Computed values

V₅Co₆Si [#65] | GGA-PBEsol | mean atomic volume: 11.5 Å^3/atom
In₇N₃Sb₂As₂ [#1], at 2 GPa | r²SCAN | mean atomic volume: 22.7 Å^3/atom
monoclinic ZrO₂ | rigid-ion Morse (force field) | mean atomic volume: 11.8 Å^3/atom [observed: volume = 11.70 Å³/atom (diffraction)]
L12 Fe₃Al | LDA | mean atomic volume: 11.2 Å^3/atom
Cd₂Be₄Se₃Te₃ [#156] | HSE | mean atomic volume: 23.5 Å^3/atom
CoNiInSb [Pmma] | LDA (remark: doubtful) | mean atomic volume: 16.2 Å^3/atom
Zr₅Cu₃ [#123], +1% biaxial strain in the (001) plane | EAM (force field) | mean atomic volume: 19.2 Å^3/atom
Mg₃TeSe₂ [#71], -2% biaxial strain in the (010) plane | HSE | mean atomic volume: 21.6 Å^3/atom
Au₂ZnSiSeTe₃ [#1] | r²SCAN | mean atomic volume: 29.6 Å^3/atom
RhCo₃ [#187], +0.5% uniaxial strain along [0001] | GGA-PBEsol | mean atomic volume: 11.4 Å^3/atom
Pb5Ge6C [Pm] | HSE12 | mean atomic volume: 25.1 Å^3/atom
Se [#20], -0.5% uniaxial strain along [100] | r2SCAN+D3(BJ) (remark: doubtful: it relaxed to a cell whose proportions differ from the given one's by over 8%) | mean atomic volume: 28.8 Å^3/atom [observed: unstrained Se (P21/c): volume = 28.47 Å³/atom (173 K, diffraction)]
CS₁₄ [#166], at 1.5 GPa | HSE06+D3 | mean atomic volume: 24.0 Å^3/atom [observed: CS14 (R-3m) at ambient pressure: volume = 25.30 Å³/atom (diffraction)]
Hf₂Al₂C [#166] | r²SCAN | mean atomic volume: 17.7 Å^3/atom
Sr₂IrPt₃In₄ [#115] | HSE | mean atomic volume: 23.0 Å^3/atom
HgCd₄S₅ [#82] | Stillinger-Weber (force field) | mean atomic volume: 24.9 Å^3/atom
Zn₅HgSe₃Te₃ [#156], at 1.5 GPa | r²SCAN | mean atomic volume: 26.0 Å^3/atom
Ca₂SnO₄ [#55] | MS-B86bl | mean atomic volume: 13.6 Å^3/atom [observed: volume = 13.02 Å³/atom (diffraction)]
Sr₂IrO₄ [#123], -3% biaxial strain in the (100) plane | GGA-PBEsol | mean atomic volume: 14.9 Å^3/atom [observed: unstrained Sr2IrO4 (I41/acd): volume = 13.89 Å³/atom (diffraction)]
Mg₂Pb₃S₃Se₂ [#44], +1% biaxial strain in the (001) plane | GGA-PBEsol | mean atomic volume: 24.0 Å^3/atom
Cu₂ZnSiSSe₃ [#8] | r²SCAN | mean atomic volume: 20.3 Å^3/atom
BaCaCo₂Si₂ [#99] | MACE-MPA-0 (machine-learned potential) (remark: doubtful: it relaxed to a cell whose proportions differ from the given one's by over 8%) | mean atomic volume: 22.0 Å^3/atom
CoIn₂ [#70], at 7.5 GPa | PET-OMat-S (machine-learned potential) | mean atomic volume: 17.3 Å^3/atom [observed: CoIn2 (Fddd) at ambient pressure: volume = 18.46 Å³/atom (diffraction)]
BrI [#63], -3% biaxial strain in the (001) plane | optPBE-vdW (remark: doubtful: it relaxed to a cell whose proportions differ from the given one's by over 8%) | mean atomic volume: 37.8 Å^3/atom
CdI2-type YbI₂ [#164] | MACE-MPA-0+D3(BJ) (machine-learned potential) | mean atomic volume: 39.3 Å^3/atom
CsCl-type RhIn [#221], +0.5% biaxial strain in the (110) plane | GGA-PBEsol | mean atomic volume: 16.3 Å^3/atom [observed: unstrained RhIn (Pm-3m): volume = 16.32 Å³/atom (diffraction)]
PtS [#225] | LDA | mean atomic volume: 15.2 Å^3/atom [observed: PtS (P42/mmc): volume = 18.36 Å³/atom (diffraction)]
CdZnTe₂ [#31] | GGA-PBEsol | mean atomic volume: 30.9 Å^3/atom
Sn₂SSe [#26] | rev-vdW-DF2 | mean atomic volume: 26.0 Å^3/atom
Pd₈Al [#139] | MACE-MPA-0 (machine-learned potential) | mean atomic volume: 15.2 Å^3/atom
Ga₂Al₂B₃N₇ [#160] | GGA-PBEsol | mean atomic volume: 8.7 Å^3/atom
Ag₃CuSe₂ [#155] | SevenNet-l3i5 (machine-learned potential) | mean atomic volume: 22.0 Å^3/atom